{"formula": "ordered AlSe0.5S0.5", "case": "isolated sheet", "xc": "CHGNet 0.3.0 (machine-learned potential)", "remark": "without LO-TO splitting", "top zone-centre optical mode [1/cm]": 495}
{"formula": "Cu4SnAs", "sg": "P4mm", "xc": "MACE-MPA-0 (machine-learned potential)", "remark": "without LO-TO splitting", "top zone-centre optical mode [1/cm]": 194}
{"formula": "CdCl2", "case": "isolated sheet", "xc": "PBE+U", "remark": "without LO-TO splitting", "top zone-centre optical mode [1/cm]": 222}
{"formula": "TiNbAl2", "sg": "Pmmm, orthorhombic", "case": "same cell size and shape as TiWAl2", "xc": "MACE-MPA-0 (machine-learned potential)", "remark": "without LO-TO splitting", "top zone-centre optical mode [1/cm]": 360}
{"formula": "L10 AuAg", "case": "+3% [100] uniaxial strain", "xc": "MACE-MPA-0 (machine-learned potential)", "remark": "without LO-TO splitting", "top zone-centre optical mode [1/cm]": 138}
{"formula": "MgO", "sg": "Fm-3m, cubic", "case": "+2% (001) biaxial strain", "xc": "PBEsol", "remark": "without LO-TO splitting", "top zone-centre optical mode [1/cm]": 437, "experiment": "unstrained MgO (rocksalt, Fm-3m): highest zone-centre phonon 396 cm⁻¹ (single crystal, 300 K, infrared spectroscopic ellipsometry)"}
{"formula": "hexagonal GaP", "case": "(11-20) plane strained biaxially by +4.5%, remaining dimensions unchanged", "xc": "PET-MAD-S 1.6 (machine-learned potential)", "remark": "without LO-TO splitting", "top zone-centre optical mode [1/cm]": 329, "experiment": "unstrained GaP (F-43m): highest zone-centre phonon 364.8 cm⁻¹ (far-infrared ellipsometry)"}
{"formula": "ordered SnS1.75Se0.25", "sg": "Pm, monoclinic", "xc": "SevenNet-l3i5+D3(BJ) (machine-learned potential)", "remark": "without LO-TO splitting", "top zone-centre optical mode [1/cm]": 331}
{"formula": "ordered W0.5Mo0.5Te2", "sg": "Pmmn, orthorhombic", "case": "+0.75% [001] uniaxial strain", "xc": "rVV10", "remark": "without LO-TO splitting", "top zone-centre optical mode [1/cm]": 265}
{"formula": "Sc3AlO6", "sg": "R3, rhombohedral", "xc": "MACE-MPA-0 (machine-learned potential)", "remark": "without LO-TO splitting", "top zone-centre optical mode [1/cm]": 642}
{"formula": "hexagonal ReB2", "sg": "P63/mmc", "case": "-2% uniaxial strain along [1-100]", "xc": "PET-OMat-S (machine-learned potential)", "remark": "without LO-TO splitting", "top zone-centre optical mode [1/cm]": 780}
{"formula": "KBiO2", "sg": "R-3m, rhombohedral", "xc": "PET-MAD-S 1.6 (machine-learned potential)", "remark": "without LO-TO splitting", "top zone-centre optical mode [1/cm]": 408}